Computed values

Crystal; Space group; Method; Result; experiment
Sc4Se4S; C2/m; r2SCAN; "density ρ 4.51 g/cc; decomposition energy (negative if stable) 14 meV per atom; energy of cohesion 5.23 eV atom⁻¹; DOS at EF 0.38 per eV per atom"; -
CuBe2BS4; Pc; r2SCAN; "density ρ 3.20 g/cc; decomposition energy (negative if stable) 27 meV per atom; energy of cohesion 4.49 eV atom⁻¹"; -
SrPd2In2; I4/mmm; r2SCAN, for the best-conducting or the mean polarisation; lowest plasmon energy (best-conducting or mean polarization) 10.33 eV; -
Cu3Au-type NaPb3; -; PBEsol, at 300 K with vibrations; PBEsol volume at 300 K including vibrational effects 29.20 A^3/atom; volume 29.13 Å³/atom (diffraction)